DFT results

crystal, symmetry, system, functional, remark, result, lab value
PdFe, "Pm-3m, no. 221", -, DFT-LDA, -, cell volume per atom 13.0 Å3/atom, -
Ta3Nb5N8, "Pm, no. 6", -, r2SCAN meta-GGA, doubtful: it includes the strain energy of another functional's geometry, formation enthalpy -1.28 eV per atom, -
Mo4SSe4Te3, P3m1, +2% biaxial strain in the (0001) plane, PET-OMat-S+D3(BJ) (machine-learned potential), without LO-TO splitting, maximum zone-center phonon frequency (no LO-TO splitting) 408 cm⁻¹, -
MgSc2C2, "P-6m2, no. 187", "(0001) biaxial strain, ε = -0.5%", MACE-MPA-0 (machine-learned potential), -, strain energy Es 0.536 meV atom⁻¹; ⟨σ∥⟩ (tension positive) -1.159 GPa, -
GaAlP2, "R3m, no. 160", -, GFN1-xTB (tight binding), -, cell volume per atom 21.9 Å3/atom, -
Ga2AlAs3, "Imm2, no. 44", uniaxial strain ∥ [010]: +0.8%, PBE+D3, -, average electron effective mass 0.05 mₑ, -
Mo6Co7, R-3m, -, GGA-PBEsol, -, cell volume per atom 12.3 Å3/atom, volume 12.90 Å³/atom (diffraction)
Nd2Mn12As7, "P-3, no. 147", -, GGA-PBE, -, unit-cell edge length a 9.970 Å; c 3.731 Å, -
MgCd5S3Se3, "Pm, no. 6", -, GGA-PBE, -, hole eff. mass (directional harmonic avg.) 0.301 mₑ, -
WReTe4, P-6m2, at 6 GPa, rev-vdW-DF2, -, cell volume per atom 22.7 Å3/atom, -
C11b NbSi2, -, -, GGA-PBE, -, DOS near EF (about ±0.2 eV) 0.314 states/eV per atom; average vF 6.764 10⁵ m/s, -
Ga3AlAs4, "P-4m2, no. 115", "(001) biaxial strain, ε = +2%", GGA-PBEsol, -, strain energy Es 6.035 meV atom⁻¹; ⟨σ∥⟩ (tension positive) 2.080 GPa, -
ZrMoN2, "P-6m2, no. 187", "(0001) biaxial strain, ε = +0.75%", PET-MAD-S 1.6 (machine-learned potential), -, cell volume per atom 11.2 Å3/atom, -
Fe3Co3PtNi5, "Pm, no. 6", uniaxial strain ∥ [001]: +1.2%, GGA-PBEsol, -, DOS near EF (about ±0.4 eV) 0.834 states/eV per atom; spin polarisation near the Fermi level -44.85 %; largest atomic spin magnetic moment 2.765 μB; strain energy Es 1.001 meV atom⁻¹; uniaxial tensile stress (negative in compression) 2.548 GPa, -
Ta2Nb5VN8, "P3m1, no. 156", -, GGA-PBEsol, doubtful: it includes the strain energy of another functional's geometry, formation enthalpy -0.96 eV per atom, -
HgMgSeTe, P4/mmm, -, GGA-PBEsol, -, cell volume per atom 24.4 Å3/atom, -
Li4MgCdO4, "C2/m, no. 12", -, GGA-PBEsol, -, formation enthalpy -1.82 eV per atom, -
In2Ga2P2SbAs, "Pm, no. 6", "Pm chemical order, 62% hetero-pairs", GGA-PBEsol, -, cell volume per atom 25.3 Å3/atom, -
CSiO4, "F-43m, no. 216", -, MACE-MPA-0 (machine-learned potential), -, isotropic aggregate VP 11.40 km/s; shear sound speed (polycrystalline) 5.748 km/s; θD from elastic constants 806.4 K, -
BiSbS3, "Immm, no. 71", -, rev-vdW-DF2, doubtful: it relaxed to a cell whose proportions differ from the given one's by over 8%, DOS near EF (about ±0.2 eV) 0.385 states/eV per atom, -
Mn8PdSi2Sb4, "I-42m, no. 121", -, GGA-PBE, -, magnetic moment per atom 1.28 μB/atom, -
Na2HgI4, "I-4, no. 82", "(001) biaxial strain, ε = +2%", r2SCAN meta-GGA, -, cell volume per atom 44.0 Å3/atom, -
Pb2Ga2Te5, "P-3m1, no. 164", "(11-20) biaxial strain, ε = -1%", rev-vdW-DF2, -, DOS near EF (about ±0.2 eV) 0.411 states/eV per atom; strain energy Es 0.628 meV atom⁻¹; ⟨σ∥⟩ (tension positive) -0.283 GPa, -
Ca2SbTaO6, "I4/m, no. 87", -, GGA-PBE, -, calculated E_gap 1.72 eV, -
CdZn2Te3, "Imm2, no. 44", -, MACE-MPA-0 (machine-learned potential), -, G_Hill 17.03 GPa; polycrystalline Young's modulus (Hill) 44.97 GPa, -
Sr3GeSe, "P3m1, no. 156", -, GW (G0W0 from PBE), -, calculated E_gap 0.61 eV, -
ScAlO3, "C2/m, no. 12", "(001) biaxial strain, ε = -0.75%", rigid-ion Morse (force field), -, cell volume per atom 10.3 Å3/atom, unstrained ScAlO3 (Pnma): volume 9.30 Å³/atom (diffraction)
ZnGeO2, C2/m, at 1.5 GPa, rev-vdW-DF2, -, cell volume per atom 11.8 Å3/atom, -
zinc-blende ZnSe, F-43m, -3% biaxial strain in the (001) plane, HSE06@PBE, -, calculated minimum vertical band gap 2.139 eV, "unstrained ZnSe (zincblende, F-43m): band gap 2.67 eV"
beta-Si3N4, -, "(10-10) biaxial strain, ε = -0.75%", PET-OMAD-S (machine-learned potential), -, cell volume per atom 10.4 Å3/atom, "unstrained Si3N4 (P63/m): volume 10.39 Å³/atom (150 K, diffraction)"
ZrSnS4, -, 2D sheet, GGA-PBEsol, -, CBM depth below vacuum 6.30 eV, -
B1 AgCl, -, "(110) biaxial strain, ε = +1.5%", MACE-MPA-0 (machine-learned potential), -, strain energy Es 0.858 meV atom⁻¹; ⟨σ∥⟩ (tension positive) 0.415 GPa, -